{"formula": "ScBrI₂", "sg": "C2/m", "case": "at a pressure of 3 GPa", "xc": "r²SCAN+D3(BJ)", "calculated smallest direct gap [eV]": 1.426}
{"formula": "chalcopyrite AgAlS2", "sg": "I-42d", "case": "+2.4% biaxial strain in the (001) plane, other dimensions held", "xc": "DFT-r2SCAN", "calculated smallest direct gap [eV]": 2.381, "measured": "unstrained AgAlS2 (I-42d): band gap 3.13 eV (single crystal, room-temperature gap)"}
{"formula": "YScIn₂N₄", "sg": "P2/m", "case": "biaxial ε_∥ = +1.2%, (001) plane", "xc": "r²SCAN0", "calculated smallest direct gap [eV]": 4.011}
{"formula": "Fr2PdH6", "sg": "Fm-3m", "case": "at 3 GPa", "xc": "DFT-r2SCAN", "calculated smallest direct gap [eV]": 3.528}
{"formula": "Zn₄TeS₃", "sg": "Pm", "xc": "optB86b-vdW", "remark": "doubtful: the cells may differ in a second way, such as a distortion that only some of them made, so their differences needn't come from the stated change", "calculated smallest direct gap [eV]": 0.983}
{"formula": "ZnHg₄Se₂Te₃", "sg": "I4̄m2", "xc": "Hartree-Fock", "calculated smallest direct gap [eV]": 5.737}
{"formula": "SrCaZnAs2", "sg": "Cmc21", "case": "-0.8% biaxial strain in the (100) plane", "xc": "DFT-HSE06", "calculated smallest direct gap [eV]": 1.432, "energy relative to the unstrained structure [meV/atom]": 0.886, "average in-plane stress (tensile positive) [GPa]": -0.710}
{"formula": "LuAgOS", "sg": "Cmme", "xc": "TASK", "calculated smallest direct gap [eV]": 2.315}